1. CuMgO2 (No. 141): DFT (r2SCAN) net spin moment 0.00 μ_B/atom
2. MoFe2Pt3 (P4/mmm): DFT (r2SCAN) net spin moment 0.00 μ_B/atom
3. Rb2TlIrO4 (No. 119): DFT (r2SCAN) net spin moment 0.25 μ_B/atom
4. Fe3B (No. 63): DFT (r2SCAN) net spin moment 1.81 μ_B/atom
5. KGd(BH4)4 (P21/c): DFT (r2SCAN) net spin moment 0.32 μ_B/atom
6. Ba5Sr2Nb3O15 (No. 79): DFT (r2SCAN) net spin moment 0.04 μ_B/atom
7. KTl2TcBr8 (No. 10): r2SCAN+rVV10 net spin moment 0.17 μ_B/atom
8. Ti2V2Al (No. 139): DFT (r2SCAN) net spin moment 0.00 μ_B/atom
9. NaGdGeO4 (No. 62): DFT (r2SCAN) net spin moment 0.00 μ_B/atom [experiment: saturation moment per atom = 1.01 μB (polycrystal, in a saturating field, 0.4 K, saturation magnetisation in fields up to 7 T)]
10. Sc2Mn2Ga2C (No. 12): DFT (r2SCAN) net spin moment 0.00 μ_B/atom
11. Sr2Ir5Zn12 (No. 166): DFT (r2SCAN) net spin moment 0.04 μ_B/atom
12. K3Ag2CeBr9 (No. 164): r2SCAN+rVV10 net spin moment 0.00 μ_B/atom
13. Mn3VO6 (Cmc21): r2SCAN+U net spin moment 0.00 μ_B/atom
14. Na2Cu2PaSe4 (No. 12): DFT (r2SCAN) net spin moment 0.00 μ_B/atom
15. CoNi14Rh (No. 38): DFT (r2SCAN) net spin moment 0.82 μ_B/atom
16. Y2TiPt4Ge3 (No. 115): DFT (r2SCAN) net spin moment 0.08 μ_B/atom